When MgBi2F8 (C2/m) is calculated with GW (G0W0 from HSE06), the theoretical bandgap is 8.04 eV. We ran TPSSh on Cs2CdTe2 (Ibam) and found that its theoretical bandgap is 2.80 eV. We ran DFT-LDA on BaMg2Zn (R3m) and found that its theoretical bandgap is 0.00 eV. We ran HSE06 hybrid DFT on Li2Ga (Cmcm) (+2% [010] uniaxial strain) and found that its theoretical bandgap is 0.00 eV. When 2H-tantalum(IV) telluride is calculated with HSE06 hybrid DFT, the theoretical bandgap is 0.00 eV. When TaTe2 (C2/m) is measured, the band gap is 0 eV (metallic, no gap). When ScTiFe2Re2 (Imm2) is calculated with PBEsol+DMFT, the theoretical bandgap is 0.00 eV. We ran PBEsol+DMFT on Na2Pd3 (C2/m) and found that its theoretical bandgap is 0.00 eV. When Hg3ZnS3Te (Pm) is calculated with HISS, the theoretical bandgap is 0.95 eV. We ran HSE03 on V4In3 (P6/mmm) (remark: not the ground state; doubtful) and found that its theoretical bandgap is 0.00 eV. When RbMg4PAs2 (P4/mmm) (on the lattice of CsMg4PAs2) is calculated with r2SCAN meta-GGA, the theoretical bandgap is 1.72 eV. When Ca3WO6 (tricalcium tungstate) (C2/m) (+3% [100] uniaxial strain) is calculated with N12-SX, the theoretical bandgap is 4.74 eV. When unstrained Ca3WO6 (P21/c) is measured, the band gap is 3.6 eV (powder, diffuse reflectance). We ran HSE06 hybrid DFT on Rb2InBi (Cmcm) and found that its theoretical bandgap is 0.00 eV. We ran HSE06 hybrid DFT on MgPb4Se3S2 (Immm) and found that its theoretical bandgap is 0.74 eV. We ran HSE06 hybrid DFT on IrAgIn2 (Pmmm) and found that its theoretical bandgap is 0.00 eV. We ran r2SCAN+SOC on Ti6SnSb2 (P-62m) and found that its theoretical bandgap is 0.00 eV. When Al5PBi2Sb2 (R3m) (under biaxial strain of +1.6% in the (0001) plane) is calculated with DFT (PBEsol), the theoretical bandgap is 0.00 eV. We ran TASK on Mg2SiO4 (dimagnesium silicate) (P-3m1) ((0001) biaxial strain, ε_∥ = +3%, ε_⊥ = 0) and found that its theoretical bandgap is 7.13 eV. In experiments on unstrained Mg2SiO4 (forsterite, Pnma), the band gap is 8.8 eV (298 K, approximate value). We ran B3LYP on Al2SiSe (I-42d) and found that its theoretical bandgap is 2.43 eV. When MgZn5S6 (P3m1) is calculated with DD-PBE0+SOC, the theoretical bandgap is 3.74 eV. When Ta3W2Nb (P4/mmm) is calculated with r2SCAN meta-GGA, the theoretical bandgap is 0.00 eV. When Al3InS6 (Cm) (under biaxial strain of +2% in the (001) plane) is calculated with DFT-LDA, the theoretical bandgap is 2.28 eV. When HfPtPb (F-43m) (on the lattice of HfNiPb) is calculated with AM05, the theoretical bandgap is 0.87 eV. We ran PBEsol0+SOC on Cu2TlAlS3Se (P1) and found that its theoretical bandgap is 1.90 eV. We ran DFT (PBEsol) on Mg3BN3 (magnesium boronitride) (P4/mmm) (-1.2% [001] uniaxial strain) (remark: doubtful: the gap is so narrow that the bands may be crossed or inverted) and found that its theoretical bandgap is 0.03 eV.